## monoclinic Al2Au2SSe3 in C2
rVV10+U results
lowest optical phonon at the zone centre (negative if imaginary): 34.26 cm⁻¹

## tetragonal silver indium bromide (AgInBr4) in I-4, pressure: 3 GPa
r2SCAN meta-GGA results
remark: without LO-TO splitting
highest zone-center phonon: 234 cm-1

## tetragonal cesium magnesium cadmium phosphide (CsMg2Cd2P3) in P4mm
DFT (PBEsol) results
remark: doubtful: two programs disagree under PBEsol
electron effective mass: 0.30 m_e

## rhombohedral zinc(II) sulfide in R3m, (0001) biaxial strain, ε = +4.5%
r2SCAN meta-GGA results
energy relative to the unstrained cell: 36.69 meV/atom
mean in-plane stress, positive in tension: 6.245 GPa

## cubic Mg-Y compound Mg2Y in Fd-3m
HSE06 hybrid DFT results
remark: doubtful
density of states within about 0.2 eV of the Fermi level: 0.747 states/eV per atom

## cubic Cu3GeN in Pm-3m
r2SCAN+SOC results
volume: 12.4 Å³/atom

## tetragonal Pb4SSe2Te in P4/mmm, (001) biaxial strain, ε = +1%
PET-MAD-S 1.6 (machine-learned potential) results
remark: without LO-TO splitting
highest zone-center phonon: 188 cm-1

## monoclinic barium copper cadmium sulfide (Ba2Cu2Cd2S5) in C2/m, [001] axis strained uniaxially by +1%
HSE06 hybrid DFT results
calculated band gap: 2.19 eV
expt.: unstrained Ba2Cu2Cd2S5 (C2/m): band gap = 2.21 eV (UV-vis diffuse reflectance)

## GdOH in P4/nmm
PBEsol+SOC results
largest spin moment on one atom: 6.748 μB
largest orbital moment on one atom, in size: 0.013 μB

## monoclinic Zn3CdSe3Te in Cm, [001] axis strained uniaxially by +1.5%
MN12-SX results
calculated band gap: 1.18 eV

## rhombohedral lithium iridium selenide (LiIrSe2) in R-3m
BEEF-vdW results
hole mass (harmonic mean over directions): 1.051 m_e
shear modulus (Hill average): 25.11 GPa
Young's modulus (Hill average): 65.91 GPa
elastic constant C11: 139.5 GPa
elastic constant C12: 55.44 GPa

## tetragonal silver monoxide in P42/mmc
vdW-DF results
remark: without LO-TO splitting
highest zone-center phonon: 417 cm-1

## spinel ZnGa2O4 in Fd-3m
DFT-LDA results
formation energy: -2.16 eV/atom

## orthorhombic SnAgZnBaGe in Imm2
DFT (PBEsol) results
density: 7.101 g/cm³
mean distance to the nearest neighbour: 2.832 Å
lattice constant a: 4.570 Å
lattice constant b: 4.600 Å
lattice constant c: 11.17 Å
mean distance from the Zn site to its 4 nearest neighbours: 2.700 Å

## tetragonal Ca-Y-Pt compound CaYPt2 in P4/mmm, [001] axis strained uniaxially by +1.5%
HSE06 hybrid DFT results
volume: 21.6 Å³/atom

## rhombohedral In3ScBN5 in R3m
r2SCAN meta-GGA results
hole mass (harmonic mean over directions): 0.501 m_e

## orthorhombic Ba-Rh-Zn compound Ba2Rh2Zn in Immm
PET-OMat-S (machine-learned potential) results
lowest optical phonon at the zone centre (negative if imaginary): 58.93 cm⁻¹

## trigonal magnesium cerium cobalt phosphide (MgCeCo2P2) in P-3m1
SevenNet-l3i5 (machine-learned potential) results
formation energy: -0.83 eV/atom

## rhombohedral lithium iron tin oxide (LiFeSn2O6) in R3
MACE-MPA-0 (machine-learned potential) results
remark: not the ground state
shear modulus (Hill average): 63.94 GPa
Young's modulus (Hill average): 164.8 GPa
elastic constant C11: 234.8 GPa
elastic constant C12: 100.5 GPa
elastic constant C13: 73.94 GPa
elastic constant C33: 211.1 GPa

## Zr2AlN3 in Immm
DFT-LDA results
density of states within about 0.2 eV of the Fermi level: 0.250 states/eV per atom

## Cs2H2FBr3 in Fmm2
PET-MAD-S 1.6+D3(BJ) (machine-learned potential) results
volume: 31.2 Å³/atom

## L10 iron platinum in P4/mmm, pressure: 3 GPa
DFT-LDA results
volume: 12.9 Å³/atom
expt.: FePt (P4/mmm) at ambient pressure: volume = 13.80 Å³/atom (diffraction)

## tetragonal scandium manganese silicide (ScMn2Si2) in I4/mmm
DFT-LDA results
density of states within about 0.2 eV of the Fermi level: 0.626 states/eV per atom
spin polarisation near the Fermi level: 24.02 %
largest spin moment on one atom: 1.617 μB

## trigonal Sr3SSe2 in P-3m1
DFT (PBEsol) results
density: 4.374 g/cm³
mean distance to the nearest neighbour: 3.049 Å
lattice constant a: 4.326 Å
lattice constant c: 10.61 Å
mean distance from the Sr site to its 6 nearest neighbours: 3.060 Å

## rhombohedral Zr2CO in R-3m, [0001] axis strained uniaxially by +0.5%
r2SCAN meta-GGA results
resistivity at 300 K: 17.1 μΩ cm

## tetragonal Ag-Cu compound Ag5Cu in P4/mmm
r2SCAN meta-GGA results
density: 10.22 g/cm³
mean distance to the nearest neighbour: 2.779 Å
lattice constant a: 2.923 Å
lattice constant c: 11.46 Å
mean distance from the Ag site to its 12 nearest neighbours: 2.872 Å

## Sc6Pd4AlIn in I4/mmm
r2SCAN meta-GGA results
calculated band gap: 0.00 eV

## orthorhombic Pd-In-Hf-Ga compound Pd6In3Hf2Ga in Cmmm
DFT (PBEsol) results
density of states within about 0.4 eV of the Fermi level: 0.374 states/eV per atom

## orthorhombic dititanium monoxide in Cmcm
DFT-LDA results
volume: 11.4 Å³/atom

## TaRuSb in F-43m, +3.6% uniaxial strain along [001]
r2SCAN meta-GGA results
volume: 19.7 Å³/atom

## rhombohedral RbBrF2 in R-3m, -2.25% biaxial strain in (0001), no Poisson relaxation
r2SCAN+D3(BJ) results
static dielectric constant: 4.8

## MgAuZn2 in I4/mmm, on the lattice of MgPdZn2
DFT (PBEsol) results
resistivity times mean free path, ρλ (in the basal plane): 9.020 10⁻¹⁶ Ω m²
resistivity times mean free path, ρλ (along c): 8.599 10⁻¹⁶ Ω m²